When tetragonal LiCuBr2 [P-4m2, #115] (-1.5% (001) biaxial strain) is calculated with GW (G0W0@PBE), the calculated minimum direct band gap is 3.158 eV.

When corundum-type In2O3 ((0001) biaxial strain, ε_∥ = +2%, ε_⊥ = 0) is calculated with PBE0@PBE, the calculated minimum direct band gap is 2.849 eV. In experiments on unstrained In2O3 (cubic, Ia-3), the band gap is 2.8 eV.

We ran revPBE+D3(BJ) on In2Al2P3As [Amm2] and found that its calculated minimum direct band gap is 1.318 eV.

When rhombohedral ordered In0.5Ga0.5N [R3m, #160] (+1% strain along the [0001] axis, no transverse cell relaxation) is calculated with HSE06@PBE, the calculated minimum direct band gap is 1.110 eV. Measurements on In0.5Ga0.5N (alloy, wurtzite, P63mc) find a band gap of 1.75 eV (film, 295 K, optical absorption).

When Sc2GaAlO6 [Cm] is calculated with r2SCAN meta-GGA, the calculated minimum direct band gap is 3.356 eV.

We ran mBJ on tetragonal LiLaTi2O6 [I-42m, #121] (under 3 GPa pressure) and found that its calculated minimum direct band gap is 3.066 eV.

We ran DFT (PBEsol) on monoclinic InGaAlSb3 [Cm, #8] (starting from monoclinic Cm structure 1) (remark: doubtful: the gap is so narrow that the bands may be crossed or inverted) and found that its calculated minimum direct band gap is 0.106 eV.

When cubic Ca2AuAs [Fm-3m, #225] (+1.5% (110) biaxial strain) is calculated with DFT (PBEsol) (remark: doubtful: the gap is so narrow that the bands may be crossed or inverted), the calculated minimum direct band gap is 0.122 eV.

When SnSi3O8 [Cmmm] (-1% biaxial strain in the (001) plane) is calculated with DFT (PBE), the calculated minimum direct band gap is 3.173 eV.

We ran GW (G0W0@PBE) on zinc-blende ZnO and found that its calculated minimum direct band gap is 1.537 eV. In experiments on it, the band gap is 3.27 eV (zinc blende).

We ran HSE03 on ScInN2 [P4/mmm] (+3% uniaxial strain along [001]) and found that its calculated minimum direct band gap is 1.804 eV.

When orthorhombic BAl3As4 [Amm2, #38] is calculated with DFT-LDA, the calculated minimum direct band gap is 0.406 eV.

We ran HSEsol on orthorhombic VSbO5 [Amm2, #38] and found that its calculated minimum direct band gap is 1.999 eV.

When Ba2SrTi3O9 [Cmmm] (at 20 GPa) is calculated with r2SCAN meta-GGA, the calculated minimum direct band gap is 2.486 eV.

When monoclinic Na2H2SbCl [Pm, #6] (under 2 GPa pressure) is calculated with DFT-LDA, the calculated minimum direct band gap is 0.772 eV.

We ran DFT (PBEsol) on Sb2O5 [P21/c] and found that its calculated minimum direct band gap is 0.437 eV.